{"compound": "CdSeMoO6", "system": "isolated sheet", "method": "DFT-r2SCAN", "computed minimum direct band gap [eV]": 3.834}
{"compound": "2H-SnS2", "space_group": "P-3m1", "system": "-0.8% biaxial strain in the (0001) plane", "method": "LDA (VWN)+SOC", "computed minimum direct band gap [eV]": 1.661, "measured": "unstrained SnS2 (CdI2 type, P-3m1): smallest direct gap 2.88 eV (single crystal, forbidden direct transitions, optical absorption)"}
{"compound": "Y6ScGaN8", "space_group": "C2/m", "system": "+3% uniaxial strain along [010]", "method": "DFT-PBEsol", "computed minimum direct band gap [eV]": 0.544}
{"compound": "beta-MgCl2", "space_group": "P-3m1, #164", "system": "+0.5% biaxial strain in the (0001) plane", "method": "HSE06@PBE", "computed minimum direct band gap [eV]": 6.862, "measured": "unstrained MgCl2 (R-3m): band gap 9.2 eV"}
{"compound": "rock-salt AgBr", "space_group": "Fm-3m, #225", "method": "PBE0@PBE", "computed minimum direct band gap [eV]": 4.576, "measured": "AgBr (phase not stated): smallest direct gap 4.44 eV (4.2 K, exciton peak plus binding energy, optical absorption)"}
{"compound": "rhombohedral ordered W0.5Mo0.5S2", "space_group": "R3m, #160", "system": "+3% biaxial strain in the (0001) plane", "method": "DFT (LDA)", "computed minimum direct band gap [eV]": 1.286, "measured": "unstrained W0.5Mo0.5S2 (alloy, P63/mmc): smallest direct gap 1.85 eV (photoluminescence)"}
{"compound": "monoclinic scandium aluminum nitride Sc5AlN6", "space_group": "C2/m, #12", "method": "DFT-PBE", "remark": "doubtful: the gap is so narrow that the bands may be crossed or inverted", "computed minimum direct band gap [eV]": 0.661}
{"compound": "monoclinic Mg2GeO2Se2", "space_group": "Cm, #8", "system": "-4.5% uniaxial strain along [010], other dimensions held", "method": "HSE06@PBE", "computed minimum direct band gap [eV]": 1.491}
{"compound": "tetragonal ordered GeZr0.5Ti0.5O3", "space_group": "I4mm, #107", "method": "r2SCAN0", "computed minimum direct band gap [eV]": 4.731}
{"compound": "monoclinic ordered PbTe0.5S2.5", "space_group": "C2/c, #15", "method": "DFT-PBEsol", "computed minimum direct band gap [eV]": 0.819}
{"compound": "trigonal ordered Ga0.625Al0.375Se", "space_group": "P3m1, #156", "method": "DFT-r2SCAN", "computed minimum direct band gap [eV]": 1.714}
{"compound": "InGe2SbS5", "system": "isolated sheet, +2.4% biaxial strain in its plane", "method": "DFT-PBE", "computed minimum direct band gap [eV]": 0.862}
{"compound": "HfTiI8", "space_group": "P2", "system": "-0.5% uniaxial strain along [100]", "method": "PBE+D3(BJ)", "computed minimum direct band gap [eV]": 1.093}
{"compound": "monoclinic ordered Ba0.5Sr0.5TiO3", "space_group": "Pm, #6", "system": "+0.8% biaxial strain in the (100) plane", "method": "DFT-PBEsol", "computed minimum direct band gap [eV]": 2.262, "measured": "Ba0.5Sr0.5TiO3 (alloy, Pm-3m): smallest direct gap 3.96 eV (film, optical transmittance)"}
{"compound": "monoclinic Na2H8AsPO10", "space_group": "Pm, #6", "system": "at 9 GPa", "method": "HSE06@PBE", "computed minimum direct band gap [eV]": 6.978}
{"compound": "MgZnO2", "space_group": "P-4m2", "method": "optB88-vdW", "computed minimum direct band gap [eV]": 2.056, "measured": "MgZnO2 (alloy, P63mc): band gap 4.5 eV (film)"}
{"compound": "tetragonal cesium lithium calcium fluoride CsLiCaF4", "space_group": "P4/mmm, #123", "method": "HSEsol", "computed minimum direct band gap [eV]": 6.324}
{"compound": "monoclinic barium gallium tantalum oxide Ba4GaTaO8", "space_group": "C2/m, #12", "system": "+2.4% uniaxial strain along [100]", "method": "HSE06@PBE", "computed minimum direct band gap [eV]": 5.006}
{"compound": "TiSi2O6", "space_group": "C222", "system": "at 4 GPa", "method": "DFT-PBEsol", "computed minimum direct band gap [eV]": 4.434}
{"compound": "trigonal tin silicide SnSi2", "space_group": "P-3m1, #164", "method": "r2SCAN+rVV10", "computed minimum direct band gap [eV]": 0.207}
{"compound": "SnSiO4", "space_group": "P21", "system": "-1.5% biaxial strain in the (010) plane, other dimensions held", "method": "PBE0@PBE", "computed minimum direct band gap [eV]": 5.148}
{"compound": "monoclinic Bi4AsO4I", "space_group": "C2/m, #12", "system": "-0.75% uniaxial strain along [001]", "method": "r2SCANh", "computed minimum direct band gap [eV]": 1.083}
{"compound": "trigonal ordered Mg0.5Cd0.5S0.5Te0.5", "space_group": "P3m1, #156", "system": "+1% biaxial strain in the (0001) plane", "method": "DFT-HSE06", "computed minimum direct band gap [eV]": 1.556}
{"compound": "trigonal indium aluminum antimonide InAl2Sb3", "space_group": "P3m1, #156", "system": "+1.5% uniaxial strain along [1-100], other dimensions held", "method": "PBE0", "computed minimum direct band gap [eV]": 1.609}
{"compound": "GeSiO4", "space_group": "Cmmm", "system": "-1% biaxial strain in the (001) plane", "method": "DFT-PBEsol", "computed minimum direct band gap [eV]": 3.035}
{"compound": "ScTaO4", "space_group": "P-4m2", "system": "at 2 GPa", "method": "DFT (LDA)", "computed minimum direct band gap [eV]": 2.901}
{"compound": "trigonal titanium sulfide TiS2", "space_group": "P-3m1, #164", "system": "on the lattice of SnS2", "method": "DFT-PBE", "computed minimum direct band gap [eV]": 0.281}
{"compound": "orthorhombic AlB3P4", "space_group": "Pmm2, #25", "method": "HSE06@PBE", "computed minimum direct band gap [eV]": 1.720}
{"compound": "rhombohedral WSTe", "space_group": "R3m, #160", "system": "+1% biaxial strain in the (0001) plane, other dimensions held", "method": "DFT-PBEsol", "computed minimum direct band gap [eV]": 1.462}
{"compound": "fluorite-type MgF2", "method": "DFT-r2SCAN", "computed minimum direct band gap [eV]": 7.729, "measured": "MgF2 (P42/mnm): band gap 12.2 eV"}
{"compound": "HgMg3S4", "space_group": "Pm", "system": "at 4.5 GPa", "method": "DFT-PBE", "computed minimum direct band gap [eV]": 1.934}
{"compound": "orthorhombic lithium silver chloride Li2AgCl3", "space_group": "Immm, #71", "method": "GW (G0W0@PBE)", "computed minimum direct band gap [eV]": 5.612}